Simulation summary

LuZnF<sub>5</sub> in Cm by HSE -> calculated VBM–CBM gap 7.3 eV
GdScIr<sub>2</sub>H<sub>4</sub> in Amm2 by r²SCAN -> density ρ 10.64 g cm⁻³, cohesive energy (E<sub>coh</sub>) 4.64 eV atom⁻¹, density of states at the Fermi level 0.071 per eV per atom
KLiPdSb<sub>2</sub> in Cmcm by r2SCAN+rVV10 -> magnetization M 0.0 Bohr magnetons per atom
Sc<sub>2</sub>Rh<sub>5</sub>GaB<sub>2</sub> in P4/mbm by GGA-PBEsol -> mean linear thermal expansion coefficient at 300 K (full QHA, PBEsol) 8.9 ppm/K, fraction of the positive thermal expansion canceled by negative-Grüneisen modes at 300 K (PBEsol) 0.0 %
TiCuP in Pnma by r²SCAN -> magnetization M 0.0 Bohr magnetons per atom
BeICl in Cmmm by r2SCAN+rVV10 -> magnetization M 0.0 Bohr magnetons per atom
gallium(II) sulfide in C2/m by r2SCAN+rVV10 -> E<sub>f</sub> -0.7 eV atom⁻¹ [measured: GaS (P63/mmc): formation enthalpy -46.4 kcal/mol (298 K, combustion calorimetry)]
CdZrBr6 in P-31c by r2SCAN+D4 -> cell volume per atom 32 Å³/atom
Mn3GeC in Pm-3m by r²SCAN -> bulk modulus B<sub>0</sub> 100 GPa
Li2RhIn in F-43m by r²SCAN -> mean interband contribution to Im ε between 800 and 2500 nm 28.8, mean absorption cross section per unit volume of a small sphere in water at wavelengths from 700 to 1350 nm 4.7 μm² per μm³, mean absorption cross section per unit volume of a small sphere in water at wavelengths from 400 to 700 nm 27.7 μm² per μm³
Ti<sub>2</sub>Cd in I4/mmm by isotropic Eliashberg theory in PBEsol -> isotropic Eliashberg T<sub>c</sub> 0.4 K
Zr<sub>3</sub>Pt<sub>3</sub>Sb<sub>4</sub> in I-43d by r²SCAN -> E<sub>f</sub> -0.9 eV atom⁻¹
InGeCl<sub>3</sub> in R3m by at 0 K, r2SCAN+rVV10 -> largest linear electro-optic coefficient at constant strain 34.20 pm/V, clamped (n³r)_max 329.2 pm/V, max. n³r^S/ε (ε parallel to the field) 16.44 pm/V
Th<sub>6</sub>Si<sub>5</sub>Te<sub>3</sub> in R-3m by r²SCAN -> calculated VBM–CBM gap 0.0 eV
Na<sub>2</sub>TiGeO<sub>5</sub> in P4/nmm by r²SCAN -> cell volume per atom 13 Å³/atom [measured: volume 13.74 Å³/atom (diffraction)]
KSn<sub>2</sub>SbTe<sub>4</sub> in R-3m by HSE -> calculated direct gap E<sub>g</sub>^dir 0.69 eV
Li<sub>3</sub>PdSi in P6<sub>3</sub>/mmc by r²SCAN -> E<sub>f</sub> -0.4 eV atom⁻¹
BaCu<sub>2</sub> in P6/mmm by r²SCAN -> flat-surface absorptance averaged over the solar spectrum 45 %, plasmonic FOM (−Re ε/Im ε) at 633 nm 0.35, reflectance at 633 nm 53 %, T<sub>vis</sub> (10 nm film) 36 %
LaCd<sub>2</sub>SbO<sub>6</sub> in Pc by r²SCAN -> electron band mass 0.31 mₑ
Li4H3(OH) in R3m by r2SCAN+rVV10 -> calculated direct gap E<sub>g</sub>^dir 4.68 eV
ZnPd(CN)<sub>4</sub> in I-4m2 by HSE -> calculated direct gap E<sub>g</sub>^dir 4.52 eV
CsIBrF in P4mm by HSE -> calculated direct gap E<sub>g</sub>^dir 2.69 eV
MgHg2Cl2 in P-3m1 by r2SCAN+rVV10 -> cell volume per atom 26 Å³/atom
ScMgAsSe in P4/mmm by HSE06+D3 -> density ρ 4.74 g cm⁻³, energy relative to the most stable decomposition products 67 meV atom⁻¹
HgInSbTe in R3m by r2SCAN+rVV10 -> calculated VBM–CBM gap 0.0 eV
NaOH·H<sub>2</sub>O in Pc by HSE -> calculated VBM–CBM gap 6.1 eV
CdPbBi2 in R-3m by r2SCAN+rVV10 -> density ρ 9.99 g cm⁻³, energy relative to the most stable decomposition products 84 meV atom⁻¹, cohesive energy (E<sub>coh</sub>) 2.30 eV atom⁻¹, density of states at the Fermi level 0.56 per eV per atom
Rb3SnSbH2 in R3m by r2SCAN+rVV10 -> magnetization M 0.0 Bohr magnetons per atom
Na<sub>2</sub>Nb<sub>2</sub>(P<sub>2</sub>O<sub>7</sub>)<sub>3</sub> in P6<sub>3</sub>/m by r²SCAN -> E<sub>f</sub> -2.5 eV atom⁻¹
BiB<sub>2</sub>O<sub>4</sub>F in P3<sub>2</sub> by HSE06, of the electrons alone, at long wavelengths -> Δn 0.039, real part of the refractive index 1.855
Tl2MgZrS4 in C2/c by r²SCAN -> magnetization M 0.0 Bohr magnetons per atom
Ca<sub>2</sub>NiRhH<sub>6</sub> in Fm-3m by GGA-PBEsol -> cell volume per atom 9 Å³/atom